Simulation summary

Re3WZr2 in P6_3/mmc, #194
functional: r2SCAN
formation energy per atom: -0.34 eV per atom

HfO2 in P42/nmc
functional: r2SCAN
formation energy per atom: -3.75 eV per atom
measured: HfO2 (hafnia): formation enthalpy -1113 kJ/mol (298.15 K)

Ta3Y2TlO12 in P2/c, #13
functional: r2SCAN
formation energy per atom: -3.08 eV per atom

TiRh4Al in P4/mmm
functional: r2SCAN
formation energy per atom: -0.79 eV per atom

Ta3Re3Si2B in P-62m
functional: r2SCAN
formation energy per atom: -0.61 eV per atom

W3Zr2Si in P4_332, #212
functional: r2SCAN
formation energy per atom: -0.26 eV per atom

rocksalt ScSb
functional: r2SCAN
formation energy per atom: -1.12 eV per atom
measured: formation enthalpy -224 kJ/mol (298 K, direct synthesis calorimetry)

HgMgTe2 in I-42d, #122
functional: r2SCAN+rVV10
formation energy per atom: -0.58 eV per atom

AlNiTi in Cmcm, #63
functional: r2SCAN
formation energy per atom: -0.55 eV per atom

Cd2BaP2 in P-3m1, #164
functional: r2SCAN+rVV10
formation energy per atom: -0.76 eV per atom

delta′-NbN in P63/mmc
functional: r2SCAN
formation energy per atom: -1.31 eV per atom
measured: NbN (phase not stated): formation enthalpy -237.42 kJ/mol (298 K)

Rh2Ti2Y in I4/mmm, #139
functional: PBEsol
formation energy per atom: -0.62 eV per atom

Zr6Re6AlSi5 in P-62m
functional: r2SCAN
formation energy per atom: -0.75 eV per atom

ZnAl2O4 spinel in Fd-3m
functional: r2SCAN
formation energy per atom: -2.91 eV per atom
measured: formation enthalpy -2071.1 kJ/mol (cubic, 298 K)

Ir2Os2MgY3 in P4/mmm, #123
functional: r2SCAN
formation energy per atom: -0.31 eV per atom

Sn2CuAs3 in Cc, #9
functional: r2SCAN+rVV10
formation energy per atom: -0.09 eV per atom

Ni2MoTa3B4 in Cm, #8
functional: r2SCAN
formation energy per atom: -0.69 eV per atom

Nb2N in P-3m1, #164, without spin polarization
functional: r2SCAN
formation energy per atom: -0.92 eV per atom
measured: Nb2N (phase not stated): formation enthalpy -59.9 kcal/mol, or -0.866 eV/atom (298 K)

InTi3 in I4/mmm, #139, without spin polarization
functional: r2SCAN
formation energy per atom: -0.18 eV per atom

TlInTeO6 in P321
functional: r2SCAN
formation energy per atom: -1.27 eV per atom

Hf3InB4 in P-6m2
functional: r2SCAN
formation energy per atom: -0.88 eV per atom

Cu2Mg3S4 in P42/nmc
functional: r2SCAN
formation energy per atom: -1.12 eV per atom

Th3SnO4 in P4/mmm
functional: PBEsol
formation energy per atom: -3.10 eV per atom

TiNb2V9B8C4 in Cmmm
functional: r2SCAN
formation energy per atom: -0.81 eV per atom